| Compound | Symmetry | Case | Theory | Result | observed |
|---|---|---|---|---|---|
| W2Mo2S3Te5 | Pm, no. 6 | -0.75% [100] uniaxial strain | optB88-vdW | mean atomic volume 24 Å^3/atom | - |
| L12 Fe3Pd | Pm-3m | spins alternating (111) planes | DFT (PBE) | net spin moment 0.0 μB/atom | - |
| InAl2Sb3 | P3m1, no. 156 | +1% [0001] uniaxial strain | DFT (PBEsol) | mean atomic volume 31 Å^3/atom | - |
| Hf2GeTiO8 | P-42m, no. 111 | - | DFT (PBE) | mean atomic volume 11 Å^3/atom | - |
| RbNaSe | F-43m, no. 216 | - | SevenNet-l3i5 (machine-learned potential) | lowest ω_opt(Γ) (< 0 if imaginary) 95.40 cm-1 | - |
| Ga4TeSe3 | P3m1 | +0.5% uniaxial strain along [0001] | SevenNet-0+D3(BJ) (machine-learned potential) | strain energy 0.073 meV atom⁻¹; axial stress under uniaxial loading (tensile positive) 0.164 GPa | - |
| YTaO4 | P-4m2, no. 115 | - | DFT (PBE) | calculated VBM–CBM gap 2.4 eV | YTaO4 (P2/c): optical gap 5.1 eV (at an unstated temperature, from absorption and luminescence, on a powder) |
| Mo2Ni | P-3m1, no. 164 | - | DFT (PBEsol) | lowest ω_opt(Γ) (< 0 if imaginary) 56.28 cm-1 | - |